| Compound | Space group | Case | experiment | Theory | V/N [Å³ per atom] |
|---|---|---|---|---|---|
| α-quartz silicon(IV) oxide | - | - | volume 12.56 Å³/atom (diffraction) | PET-OMat-S+D3(BJ) (machine-learned potential) | 12.6 |
| RbNi4In6 | P-6m2, #187 | - | - | GGA-PBEsol | 19.2 |
| YScInN3 | Imm2, #44 | - | - | GGA-PBEsol | 12.7 |
| In4ScAlN6 | P3m1, #156 | - | - | PET-OMat-S (machine-learned potential) | 14.9 |
| RuBi2FeO6 | C2/m, #12 | - | - | GGA-PBEsol | 12.1 |
| W2S3Se | Pmn21, #31 | - | - | GFN1-xTB (tight binding) | 17.5 |
| Fe2Si3 | P-4c2 | +1.5% uniaxial strain along [100] | - | GGA-PBEsol | 11.7 |
| Ti2WAl5 | Pmm2, #25 | -1% biaxial strain in the (001) plane | - | PET-OMat-S (machine-learned potential) | 15.6 |
| Ag2GaAlO4 | C2/m, #12 | at 5 GPa | - | GGA-PBEsol | 10.5 |
| CaMgF4 | Cmmm, #65 | +3.6% uniaxial strain along [100] | - | MACE-MPA-0 (machine-learned potential) | 14.2 |
| SnGe4SeTe4 | R3m, #160 | +1.5% uniaxial strain along [0001] | - | GGA-PBEsol | 26.5 |
| ZrWGe2Si2 | C2 | - | - | r²SCAN | 15.9 |
| RbKAu2 | Fm-3m, #225 | at 3 GPa | - | optB88-vdW | 27.8 |
| PtGeAs | F-43m, #216 | - | - | r²SCAN | 18.6 |
| SiGe | P-3m1, #164 | -1.5% uniaxial strain along [0001] | - | Tersoff (force field) | 21.1 |
| Hg2SeTe | P-4m2 | - | - | GGA-PBEsol | 31.7 |
| SnSiO4 | P21, #4 | +1.6% biaxial strain in the (100) plane | - | GGA-PBE | 18.6 |
| TiNbO4 | Cmmm | -1.5% uniaxial strain along [100] | - | GGA-PBEsol | 10.9 |
| TiWN2 | P3m1 | - | - | PET-OMat-S (machine-learned potential) | 12.1 |
| Li | Im-3m | - | volume 21.61 Å³/atom (293 K, diffraction) | GGA-PBE | 20.3 |
| rutile hafnium(IV) oxide | - | -1.5% biaxial strain in the (001) plane | unstrained HfO2 (P21/c): volume 11.53 Å³/atom (diffraction) | GGA-PBE | 12.6 |
| cubic lead(II) zirconate | Pm-3m, #221 | - | PbZrO3 (Pbam): volume 14.25 Å³/atom (300 K, diffraction) | WC | 14.1 |
| CoAuIn2 | Cmmm, #65 | +1% biaxial strain in the (100) plane | - | PET-OMat-S (machine-learned potential) | 20.7 |
| Nb2W2SSe7 | P3m1, #156 | at 8 GPa | - | LDA | 17.9 |